Computed values

At the r2SCAN level, a neutral S vacancy (next to 2 Fe, 1 Rh and 1 S) in FeRhS4 [P21/c] (24-atom cell, from the pure elements) shows a formation energy of 1.61 eV.

According to PBEsol, a Hf-for-Ti substitution in TiPo [#194] (dopant: Hf, 5.56%) (remark: doubtful: the cells may differ in a second way, such as a distortion that only some of them made, so their differences needn't come from the stated change) has a density of states within about 0.4 eV of the Fermi level of 0.918 states/eV per atom.

According to SevenNet-0 (machine-learned potential), a (101)-oriented Rb2PdI6 surface [#87] (6.3-Å-thick slab) (remark: doubtful) has a surface energy of 0.03 J/m².

According to r2SCAN+D4, a neutral Zn-on-Te antisite in ZnTe [P-3m1] (36-atom cell) has a computed widest gap near the Fermi level of 0.846 eV and a computed gap between filled and empty levels of 0.000 eV. When undoped ZnTe (F-43m) is measured, the band gap is 2.39 eV (2 K).

At the PBEsol level, a Sc-for-Li substitution in Li2O [#225] (1 of 32 replaced) (remark: doubtful: the moment doesn't fit the electron count, so bands are partly filled on this k-mesh) shows a computed widest gap near the Fermi level of 4.282 eV and a computed gap between filled and empty levels of 0.000 eV. Experiment gives undoped Li2O (Fm-3m) a band gap of 8.0 eV.

At the r2SCAN+rVV10 level, the (11-20) surface of FePt2Ni2 [R3m] (9.3 Å film) (remark: doubtful: it includes the strain energy of another functional's geometry) shows a surface energy of 2.46 J/m².

At the HSE06 level, the (010) surface of K4ThO4 [C2/m] (7.5 Å film) shows a mean distance to the nearest neighbour of 2.371 Å, a distance between the film's outermost nuclei of 6.146 Å and a shortest distance between two atoms of 2.160 Å.

At the PBEsol level, a (001) film of LiYbO2 (approximately 7 Å thick, with Er on the outermost Yb sites) shows a work function of 3.65 eV.

At the HSE12 level, a Ge-for-N substitution (site 1 of 2) in alpha-SrCN2 [#62] (1 of 16 replaced) shows a computed widest gap near the Fermi level of 1.814 eV, a computed gap between filled and empty levels of 1.409 eV, a net spin moment of the cell of 1 μB and a largest spin moment on one atom of 0.108 μB.

At the r2SCAN+rVV10 level, the (100) surface of BaCoSi2 [Pmmn] (9.7 Å film) shows a work function of 3.03 eV.

According to LDA, a Cl-for-Se substitution (next to 6 La) in La4YSe5 [#139] (1 of 25 replaced) (remark: doubtful: it includes the strain energy of another functional's geometry) has a substitution energy of 0.38 eV.

At the LDA level, the (010) surface of TiSnSb [Fddd] (12.1 Å film) shows a density of states within about 0.2 eV of the Fermi level of 0.718 states/eV per atom.

At the r2SCAN level, Ba substituting for La in LaRh3Ga2 [P6/mmm] (1 in 6) shows a lattice constant a of 5.670 Å, a lattice constant c of 3.799 Å, a mean distance from the doped site to its 20 nearest neighbours of 3.453 Å and a change in volume per atom of 0.796 %.

At the r2SCAN level, W substituting for Si in MgCu2SiSe4 [Pmn21] (1 in 4) shows a net spin moment of the cell of 2 μB and a largest spin moment on one atom of 1.243 μB.

According to r2SCAN, ZrTi2Co2Si3 [Cmcm] has a density of 5.735 g/cm³, a mean distance to the nearest neighbour of 2.403 Å, a lattice constant a of 3.661 Å, a lattice constant b of 9.850 Å, a lattice constant c of 12.49 Å and a mean distance from Zr to its 15 nearest neighbours of 2.997 Å.

According to mBEEF, a neutral N interstitial in SrIr2Si2 [I4/mmm] (25-atom cell) has a density of states within about 0.4 eV of the Fermi level of 0.299 states/eV per atom.

According to HISS, a (100)-oriented La5NiTe2 surface [#55] (12.1-Å-thick slab) has a work function of 2.74 eV.

At the MS0 level, HgSbP [P3m1] shows a density of states within about 0.4 eV of the Fermi level of 0.297 states/eV per atom.

At the r2SCAN level, Zr6AgGa [#200] shows a lattice constant a of 5.516 Å, a density of 7.174 g/cm³, a mean distance to the nearest neighbour of 2.839 Å and a mean distance from Ga to its 12 nearest neighbours of 3.083 Å.

According to HSEsol, a neutral Te vacancy (site 4 of 4) in Zr3SnTe8 [#186] (24 atoms/cell) has a density of states within about 0.4 eV of the Fermi level of 0.233 states/eV per atom.

According to PBEsol, Ba5TaN4F2 [#8] (remark: doubtful: it relaxed to a cell whose proportions differ from the given one's by over 8%) has a density of states within about 0.4 eV of the Fermi level of 0.252 states/eV per atom.

According to vdW-DF3-opt2, a neutral Sr vacancy in Sr2HgGe [Fm-3m] (32-atom cell) has a computed gap between filled and empty levels of 0.000 eV.

According to r2SCAN, a neutral Sc vacancy (4-fold site) in Ba2Sc2O5 [#46] (36 atoms/cell) has a mean outward shift of the defect site's first shell of neighbours of 0.561 Å and a largest shift of a host atom of 1.617 Å.

According to HSE06, Ca2CoCuO4 [#65] (remark: doubtful) has a computed band gap of 2.31 eV.

At the SCAN+rVV10 level, a neutral Ag vacancy in Y2CrAgC [P4/mmm] (30-atom cell) shows a density of states within about 0.4 eV of the Fermi level of 0.485 states/eV per atom, a spin polarisation near the Fermi level of -14.67 %, a net spin moment of the cell of 16.38 μB and a largest spin moment on one atom of 3.021 μB.

At the HSE06 level, Sr7CaRu4Ga4 [R3m] shows a formation energy of -0.20 eV per atom.

At the HSE06 level, CaSe2O5 [#15] shows a volume of 16.6 Å³ per atom. Experiment gives CaSe2O5 (Pbca) a volume of 14.98 Å³/atom (diffraction).

At the HSE06 level, InGa7P5As3 [#8] shows a computed widest gap near the Fermi level of 1.911 eV and a computed gap between filled and empty levels of 1.911 eV.

At the DD-PBE0 level, Y3Sc2Al3O12 [#230] shows a computed widest gap near the Fermi level of 7.109 eV and a computed gap between filled and empty levels of 7.109 eV. In experiments on it, the band gap is 6.0 eV (garnet, 298 K).

At the r2SCAN level, a Pb-for-Sn substitution in Cd3SnSe4 [#121] (1 of 4 replaced) shows a computed widest gap near the Fermi level of 1.190 eV and a computed gap between filled and empty levels of 1.190 eV.

At the vdW-DF-C09 level, a Sr-for-La substitution in LaTi2O6 [#121] (1 of 4 replaced) (remark: doubtful: it includes the strain energy of another functional's geometry) shows a substitution energy of 2.71 eV.

At the r2SCAN level, Ga5P4Sb [#82] shows a lattice constant a of 8.820 Å and a lattice constant c of 5.584 Å.